DFT results

Formula, Symmetry, System, Theory, Remark, Result, experiment
Sr4Bi2S, I4/mmm, -, hybrid DFT (HSE06), -, calculated band gap 0.88 eV, -
Bi₂O₂Se, "I4/mmm, tetragonal", -, HSEsol, -, volume 17.9 Å³ per atom, volume = 18.49 Å³/atom (diffraction)
BiTeSe, "C2/m, monoclinic", -, r²SCAN+rVV10, -, energy of formation -0.27 eV per atom, -
CaPd₄Ga₆ (11-20) surface, "P-6m2, hexagonal", -, DFT (r2SCAN), -, surface energy 1.02 J/m², -
Tb₂CoAl₄Ge₂, "I4/mmm, tetragonal", -, DFT (r2SCAN), -, volume 18.3 Å³ per atom, -
spinel Co₂TiO₄, "Fd-3m, cubic", -, DFT (r2SCAN), -, largest atomic moment 2.56 μB; magnetisation 0.94 T; lead of parallel spins over the best other order 6 meV per magnetic atom, "Co2TiO4 (alloy, Fd-3m): ordered moment = 2.11 μB (for Co, 1.6 K, neutron powder diffraction)"
B2 NiZn (110) surface, -, -, DFT (r2SCAN), -, surface energy 1.67 J/m², -
AgGaOS, P21/c, -, DFT (r2SCAN), -, volume 18.3 Å³ per atom, -
GeIrSe, "P2₁, monoclinic", -, r²SCAN+rVV10, -, volume 17.9 Å³ per atom, -
Th2Pd, I4/mcm, -, DFT (r2SCAN), -, shear modulus 20 GPa; Young's modulus 57 GPa, -
CsAuSiS₃, "C2/m, monoclinic", -, r²SCAN+rVV10, -, volume 28.0 Å³ per atom, -
Sc6Mg2N, Fm-3m, neutral N vacancy, DFT (r2SCAN), -, change of the net moment by a vacancy 4.51 μB, -
HfIrZn, "Cmcm, orthorhombic", -, DFT (r2SCAN), -, density 14.48 g/cm³; energy above competing phases -92 meV/atom; cohesive energy 5.83 eV/atom; states at Fermi level 0.33 per eV per atom, -
ZrSeS, "P3m1, trigonal", -, "the single-layer tool (HSE06, on r²SCAN+D4's structure)", -, band gap of a free layer in HSE06 1.49 eV, -
Ag₂HgGeSeS₃, "P1, triclinic", -, r²SCAN+rVV10, -, volume 23.1 Å³ per atom, -
NiTeO₃, "Pnma, orthorhombic", -, r²SCAN+U, -, bulk modulus 114 GPa, -
CaC₂S₂O₆F₆, "R-3, rhombohedral", -, r²SCAN+rVV10, -, bulk modulus 9 GPa, -
orthorhombic Cu₂ZnSiSe₄, -, -, DFT-PBEsol, -, net moment 0.00 μB per atom, -
AuSi (201) surface, "Pnma, orthorhombic", -, DFT (r2SCAN), -, work function 4.84 eV, -
Mg₃RhIn (110) surface, "Cmcm, orthorhombic", -, DFT (r2SCAN), -, surface energy 1.03 J/m², -
TiCu₃ (111) surface, "Pm-3m, cubic", -, r²SCAN+rVV10, -, work function 4.40 eV, -
SrCaSn, Pnma, -, hybrid DFT (HSE06), -, energy of formation -0.75 eV per atom, -
Co₂NbSi, "Fm-3m, cubic", -, DFT (r2SCAN), -, bulk modulus 225 GPa, -
cubic PbTiO3, Pm-3m, -, DFT (r2SCAN), -, calculated band gap 1.92 eV, -
antifluorite Mg₂C, -, point defect B_Mg, a hydrogen-like model (on r²SCAN's band mass), a hydrogen-like estimate, "defect's donor level by DD-RSH-CAM, below the conduction-band bottom 0.02 eV; defect's deepest level by DD-RSH-CAM, from the nearer band edge 0.02 eV", -
SrNb4O6, P4/mmm, (001) surface, RPBE, -, adsorption energy of C by RPBE 5.42 eV, -
Pd₆S (0001) surface, "P-31c, trigonal", -, RPBE, -, work function 5.12 eV, -
SrNdCrO₄ (001) surface, "I4mm, tetragonal", -, DFT (r2SCAN), may be polar, surface energy 1.25 J/m², -
Ga₇BN₈, "Cm, monoclinic", -, G0W0 with spin-orbit coupling, -, calculated band gap 3.69 eV, -
La2SnSe5, Pbam, -, r²SCAN+rVV10, -, volume 25.5 Å³ per atom, -
LaNiI, "P-3m1, trigonal", -, hybrid DFT (HSE06), -, calculated least direct gap 0.42 eV; calculated band gap with spin-orbit coupling 0.33 eV, -
defect chalcopyrite ZnGa₂Te₄, -, -, QSGW with the vertex, -, band gap by QSGW with the vertex 2.00 eV; least direct gap by QSGW with the vertex 2.33 eV, "band gap = 1.35 eV (defect chalcopyrite, 298 K)"